WC predicts that InGaAlSb3 [Cm, monoclinic] (remark: doubtful: the result may owe much to the strain of another method's geometry) has a calculated bandgap energy of 0.20 eV.

r²SCAN predicts that CoPd2Cu3Sn6 [P3m1, trigonal] has a density of electronic states g(E) within roughly 0.4 eV on either side of the Fermi level of 0.434 states/eV per atom.

PBEsol predicts that cadmium cyanamide [R-3m, rhombohedral] (biaxial ε_∥ = -2.4%, (0001) plane) has a calculated lowest direct bandgap of 2.479 eV.

optPBE-vdW gives Yb2FeH6 [Fm-3m, cubic] (remark: 4f levels left out) a calculated lowest direct bandgap of 1.605 eV.

r²SCAN gives MgV2O5 [Cmcm] (-1.2% uniaxial strain along [001]) a maximum site-projected spin moment of 1.023 Bohr magnetons, a strain energy of 0.740 meV per atom and a uniaxial normal stress (compression negative) of -1.347 GPa.

r²SCAN predicts that HgSc4As4Se [R3m, rhombohedral] has a volume per atom of 28.6 Å³ per atom.

HSE06+D3 predicts that C5H5FIN [P2_1/m, monoclinic] (pressurized to 3 GPa) has a volume per atom of 11.3 Å³ per atom.

r²SCAN predicts that IrSb [F-43m] has a formation enthalpy of 0.19 eV per atom.

LDA gives rhenium hexafluoride [R-3, rhombohedral] a density of electronic states g(E) within roughly 0.2 eV on either side of the Fermi level of 1.014 states/eV per atom, an electron spin polarization in an energy window around E_F of 96.42 % and a maximum site-projected spin moment of 0.747 Bohr magnetons.

PBEsol predicts that rock-salt mercury(II) oxide [Fm-3m, cubic] (I4/mmm starting geometry) has a reflectance (589 nm) of 30.54 %, a n(589 nm) of 2.907, an extinction coefficient at 589 nm of 1.215 and an extinction coefficient at 193 nm of 1.567. Measurements on HgO (yellow, Pnma) find a refractive index of 2.37.

r2SCAN+D3(BJ)-ATM gives Lu4CGa2 [I4/mmm, tetragonal] a volume per atom of 21.6 Å³ per atom.

PBEsol gives Ti2TaVN2 [P4mm, tetragonal] (biaxial ε_∥ = -1%, (100) plane) a reflectance (589 nm) of 54.61 %, a n(589 nm) of 2.833, an extinction coefficient at 589 nm of 3.205, a n(193 nm) of 1.585 and an extinction coefficient at 193 nm of 2.289.

PBEsol gives Sc2TiIn [P4/mmm] a density of electronic states g(E) within roughly 0.2 eV on either side of the Fermi level of 1.167 states/eV per atom, a mean magnitude of the group velocity on the Fermi surface of 2.766 10⁵ m/s, a G_H of 39.87 GPa, a Hill Young's modulus E_H of 102.5 GPa, a stiffness matrix element C11 of 132.4 GPa and a stiffness matrix element C12 of 31.20 GPa.

r²SCAN predicts that monoclinic AlNbO4 [C2/m] has a cell length a of 12.13 Å, a length of lattice vector b of 3.764 Å, a c lattice constant of 6.481 Å, a calculated density of 4.334 g cm⁻³, an average nearest-neighbor distance of 1.858 Å and an interaxial angle β in the conventional cell of 107.8 degrees. Experiment gives it a = 12.156, b = 3.735, c = 6.489 Å (X-ray powder diffraction, on the paper's own axes).

PBEsol gives MgFeCl6 [R-3] a net magnetic moment μ of 0.25 μB/atom.

DD-RSH-CAM predicts that C8H9NSe [P-1, triclinic] (pressurized to 0.5 GPa) has a calculated lowest direct bandgap of 4.013 eV.